{"formula": "Fe3Zn", "sg": "P63/mmc", "xc": "PBEsol", "maximum local magnetic moment [Bohr magnetons]": 1.86, "magnetisation μ0M [T]": 1.44, "absolute spin polarisation at the Fermi level [%]": 25, "FM stabilisation energy against the most favourable competing order [meV per magnetic atom]": 9}
{"formula": "Ni2SiO4", "sg": "P63mc", "experiment": "Ni2SiO4 (Pnma): ordered moment 2.03 μB (for Ni, 2 K, neutron powder diffraction)", "xc": "r²SCAN+U", "maximum local magnetic moment [Bohr magnetons]": 1.72, "magnetisation μ0M [T]": 0.00, "FM stabilisation energy against the most favourable competing order [meV per magnetic atom]": -3}
{"formula": "Gd2FeCrO6", "sg": "P21/c", "xc": "r²SCAN+U", "remark": "the magnetic order is undecided", "maximum local magnetic moment [Bohr magnetons]": 6.85, "magnetisation μ0M [T]": 1.64, "FM stabilisation energy against the most favourable competing order [meV per magnetic atom]": -26}
{"formula": "Fe₃PdSb₄", "sg": "P6₃/mmc", "xc": "r2SCAN", "maximum local magnetic moment [Bohr magnetons]": 2.56, "magnetisation μ0M [T]": 0.00, "absolute spin polarisation at the Fermi level [%]": 0.00, "FM stabilisation energy against the most favourable competing order [meV per magnetic atom]": -16}
{"formula": "CoScVS₄", "sg": "C2/m", "xc": "r²SCAN+rVV10", "maximum local magnetic moment [Bohr magnetons]": 2.13, "magnetisation μ0M [T]": 0.00, "FM stabilisation energy against the most favourable competing order [meV per magnetic atom]": -44}
{"formula": "Ag₃BiFe₄O₁₂", "sg": "Im3̄", "xc": "r2SCAN", "maximum local magnetic moment [Bohr magnetons]": 3.77, "magnetisation μ0M [T]": 0.00, "FM stabilisation energy against the most favourable competing order [meV per magnetic atom]": -68}
{"formula": "Cu₂Be₂O₅", "sg": "P3̄m1", "xc": "r2SCAN", "maximum local magnetic moment [Bohr magnetons]": 0.81, "magnetisation μ0M [T]": 0.00, "absolute spin polarisation at the Fermi level [%]": 0.00, "FM stabilisation energy against the most favourable competing order [meV per magnetic atom]": -94}
{"formula": "1T-vanadium disulfide", "xc": "r²SCAN+rVV10", "remark": "the magnetic order is undecided", "maximum local magnetic moment [Bohr magnetons]": 1.04, "magnetisation μ0M [T]": 0.22, "absolute spin polarisation at the Fermi level [%]": 63, "FM stabilisation energy against the most favourable competing order [meV per magnetic atom]": 3}
{"formula": "vanadium(III) oxyfluoride (VOF)", "sg": "Pmn2₁", "xc": "r²SCAN+U", "maximum local magnetic moment [Bohr magnetons]": 1.52, "magnetisation μ0M [T]": 0.71, "FM stabilisation energy against the most favourable competing order [meV per magnetic atom]": 4}
{"formula": "Cs₂BeMoO₄", "sg": "I4̄", "xc": "r2SCAN", "remark": "the magnetic order is undecided", "maximum local magnetic moment [Bohr magnetons]": 0.92, "magnetisation μ0M [T]": 0.17, "FM stabilisation energy against the most favourable competing order [meV per magnetic atom]": 0.3}
{"formula": "NiMnS₂", "sg": "R3m", "xc": "r²SCAN+rVV10", "maximum local magnetic moment [Bohr magnetons]": 3.77, "magnetisation μ0M [T]": 0.02, "absolute spin polarisation at the Fermi level [%]": 35, "FM stabilisation energy against the most favourable competing order [meV per magnetic atom]": -53}
{"formula": "Cu3HfO5", "sg": "Cm", "xc": "r2SCAN", "maximum local magnetic moment [Bohr magnetons]": 0.64, "magnetisation μ0M [T]": 0.00, "FM stabilisation energy against the most favourable competing order [meV per magnetic atom]": -12}